Simulation summary

* Sr3Fe2O4Cl2 (I4/mmm): r2SCAN mean atomic volume 16.1 A^3/atom
* α-CF₄: r2SCAN+D3(BJ) (remark: doubtful: two programs disagree under rev-vdW-DF2) mean atomic volume 11.9 A^3/atom [observed: volume 13.32 Å³/atom (diffraction)]
* SbF₃ (Ama2): rev-vdW-DF2 (remark: doubtful) mean atomic volume 15.9 A^3/atom [observed: volume 16.76 Å³/atom (diffraction)]
* B2 MnPd (Pm-3m), -2.4% biaxial strain in the (001) plane: OFR2 (remark: not the ground state) mean atomic volume 14.7 A^3/atom [observed: unstrained MnPd (Pm-3m): volume 15.63 Å³/atom (diffraction)]
* ordered Hf₀.₅Zr₀.₅Ga (C2): r2SCAN mean atomic volume 18.8 A^3/atom
* Sr2CdGeN (P21/m), -1% biaxial strain in the (001) plane: r2SCAN mean atomic volume 24.7 A^3/atom
* Al₂NiIr₂MnTi₂ (P-4m2): HSE06 mean atomic volume 13.3 A^3/atom
* Pb2BiI (R-3m): MACE-MPA-0 (machine-learned potential) mean atomic volume 39.2 A^3/atom
* C₅₂H₆₂Si₂ (P-1), external pressure of 3 GPa: r2SCAN+D3(BJ) mean atomic volume 7.8 A^3/atom [observed: C52H62Si2 (P-1) at ambient pressure: volume 9.86 Å³/atom (296 K, diffraction)]
* Sn₂GePb (I-42d): r2SCAN mean atomic volume 33.3 A^3/atom
* ordered Ge₀.₁₂₅Si₀.₈₇₅ (Cm), (010)-plane biaxial strain: -1.6%: r2SCAN mean atomic volume 19.9 A^3/atom
* BiGaPt₂Zr₂ (I-42d), (110)-plane biaxial strain: -1%: PBEsol mean atomic volume 20.7 A^3/atom